We ran PBE0 on Ge4Si [Imma] and found that its calculated lowest direct bandgap is 1.479 eV. Experiment gives Si0.2Ge0.8 (hexagonal (lonsdaleite, 2H) random alloy, P63/mmc) a band gap of 0.57 eV (nanostructure, 4 K, photoluminescence).
When SrTiO3 [Amm2, orthorhombic] is calculated with GW (G0W0 from PBE), the calculated lowest direct bandgap is 4.104 eV. As measured, SrTiO3 (Pm-3m) has a smallest direct gap of 3.85 eV (spectroscopic ellipsometry at room temperature).
We ran optB88-vdW on GeSi13 [R3m] (+1% biaxial strain in the (0001) plane) and found that its calculated lowest direct bandgap is 1.217 eV.
When Pb2SbNbO6 [Amm2, orthorhombic] (+1.2% equibiaxial strain in (001)) is calculated with HSE06@PBE, the calculated lowest direct bandgap is 1.569 eV.
When diamond (C) is calculated with GW (G0W0 from PBE), the calculated lowest direct bandgap is 7.390 eV. In the lab, C (Fd-3m) shows a smallest direct gap of 7.3 eV (diamond).
When CO2 [C2, monoclinic] is calculated with PBE+D3, the calculated lowest direct bandgap is 7.621 eV.
We ran HSE06 on K2TaNbO6 [P4/mmm, tetragonal] and found that its calculated lowest direct bandgap is 3.232 eV.
We ran PBE0@PBE on chalcopyrite AgGaS2 [I-42d, tetragonal] and found that its calculated lowest direct bandgap is 2.883 eV. In the lab, it shows a band gap of 2.73 eV.
We ran HSE06@PBE on SnGeSi10 [Cm, monoclinic] and found that its calculated lowest direct bandgap is 1.422 eV.
When Cd3ZnS4 [Cm, monoclinic] is calculated with PBE, the calculated lowest direct bandgap is 1.209 eV.
We ran PBE0 on BiScO3 [P3m1, trigonal] and found that its calculated lowest direct bandgap is 3.006 eV.
When RbMg4ScAs4 [P2/m, monoclinic] (+2% equibiaxial strain in (001)) is calculated with HSE03, the calculated lowest direct bandgap is 1.017 eV.